| Compound | Space group | Case | Method | Remark | Result | expt. |
|---|---|---|---|---|---|---|
| Ba₃In₂As₄ | Pnnm, orthorhombic | - | HSEsol | - | calculated direct gap E_g^dir 0.70 eV; D_calc 5.48 g/cm³; energy above the convex hull of competing phases -20 meV/atom | - |
| K₃Al₁₂O₄N₁₀ | P-42m, tetragonal | - | r2SCAN | - | shear modulus 20 GPa; modulus of elasticity 47 GPa | - |
| Ag5Al2O4 | P-3m1 | - | r2SCAN | - | ΔE_f -1.58 eV/atom | - |
| Sc₂Ge₃Br₆Cl₆ | P-31m, trigonal | - | HSE06 | - | calculated bandgap energy 2.93 eV | - |
| GdSc₂₂CrTe₁₂Se₂₄ | Pm, monoclinic | - | r2SCAN+rVV10 | - | atomic volume 26.6 Å3/atom | - |
| LaNiGe₃(100) surface | I4mm, tetragonal | - | the study of adsorption in BEEF-vdW (on RPBE's structures) | - | BEEF-vdW ensemble uncertainty in the H adsorption energy 0.07 eV; BEEF-vdW ensemble spread in ΔE_ads(CH₃) 0.14 eV; Bayesian error estimate (BEEF-vdW) for the difference in hydrogen and CH₃ adsorption energies 0.10 eV | - |
| AgNiO₂ | Cm, monoclinic | - | r2SCAN | - | atomic volume 12.2 Å3/atom | AgNiO2 (R-3m): volume 11.45 Å³/atom (diffraction) |
| Ta₇V₇MoPoO₄₀ | Cm, monoclinic | - | r2SCANh | - | atomic volume 16.3 Å3/atom | - |
| MnCo₂B | Pnma, orthorhombic | - | r2SCAN | - | D_calc 7.82 g/cm³; cohesion energy 4.98 eV/atom; DOS(E_F) 0.411 per eV per atom | - |
| Ag15Cd8SnGe8BSe31 | P1 | - | HSEsol | - | ΔE_f -0.32 eV/atom | - |
| SrCaZr2O6 | R-3 | - | r2SCAN | - | shear modulus 57 GPa; modulus of elasticity 149 GPa | - |
| Mg₁₂C₁₅H₁₆Cl₂₄ | P3, trigonal | - | r2SCAN | - | ΔE_f -1.20 eV/atom | - |
| Ge2MoN4 | P63/mmc | - | r2SCAN | - | calculated bandgap energy 0.90 eV | - |
| Hf₄Ta₄Si₉P₃S₄ | P4mm, tetragonal | - | r2SCAN | - | atomic volume 15.9 Å3/atom | - |
| W₃TeS₅ | P-62m, hexagonal | - | r2SCAN+rVV10 | - | magnetic moment per atom 0.00 Bohr magnetons per atom | - |
| ScNiAl | Cmcm, orthorhombic | - | r2SCAN | - | average energy of a set of vacancies 1.90 eV | - |
| Ta₃Nb₂Te(100) surface | P2₁/c, monoclinic | slab: large | r2SCAN | - | hydrogen adsorption energy calculated with the r²SCAN functional -0.62 eV; chlorine adsorption energy calculated with the r²SCAN functional -0.93 eV; r²SCAN adsorption energy difference ΔE_H* − ΔE_Cl* 0.31 eV | - |
| Cu₃PSe₃S | Pmn2₁, orthorhombic | - | HSEsol | - | calculated direct gap E_g^dir 1.63 eV; calculated SOC-corrected band gap 1.55 eV; D_calc 5.31 g/cm³; energy above the convex hull of competing phases -2 meV/atom | - |
| UBC | Cmcm, orthorhombic | - | PBEsol | - | magnetic moment per atom 0.00 Bohr magnetons per atom | - |
| La₆Ti₅TcSb₅AsO₃₆ | C2, monoclinic | - | r2SCAN | - | ΔE_f -2.74 eV/atom | - |
| Y₄Hf₅N₁₀(10-2) surface | C2/m, monoclinic | - | r2SCAN | - | specific surface energy 1.43 J/m^2 | - |
| V3O4 | Fd-3m | - | r2SCAN | the magnetic order is undecided | maximum local magnetic moment 1.74 Bohr magnetons; magnetisation μ_0M 0.00 T | - |
| Bi₃Pd₃O₁₁ | Pn-3, cubic | - | r2SCAN | - | shear modulus 66 GPa; modulus of elasticity 173 GPa | - |
| TeSe₂ | C2, monoclinic | - | r2SCAN | - | D_calc 5.08 g/cm³; energy above the convex hull of competing phases -3 meV/atom; cohesion energy 2.45 eV/atom | - |
| SnAs₂ | Pa-3, cubic | - | r2SCAN+rVV10 | - | energy cost of the most favourable interchange of two atoms of different species 1.11 eV | - |
| KGaGeSe₄ | I-4, tetragonal | - | r2SCAN+rVV10 | - | calculated bandgap energy 2.47 eV | KGaGeSe4 (monoclinic): band gap 2.32 eV |
| ZnSnGeO5 | Pnnm | - | HSE06 | - | calculated bandgap energy 2.64 eV | - |
| Pd₅Pb₂Ge | Pbam, orthorhombic | - | r2SCAN | - | magnetic moment per atom 0.00 Bohr magnetons per atom | - |
| Sn₂GeO₆ | P2₁/c, monoclinic | - | r2SCAN+rVV10 | - | calculated bandgap energy 2.13 eV | - |
| SrGeN₂ | I-42d, tetragonal | - | PBEsol | - | D_calc 5.52 g/cm³; energy above the convex hull of competing phases 20 meV/atom | - |
| CaFe₃Ga₂ | P6/mmm, hexagonal | - | r2SCAN | - | atomic volume 15.8 Å3/atom | - |
| Sc₅Hf₅C₂N₈(010) surface | Cmmm, orthorhombic | - | the study of adsorption in HSE06 (starting from r2SCAN's structures) | - | DFT-HSE06 adsorption energy of atomic hydrogen 0.49 eV | - |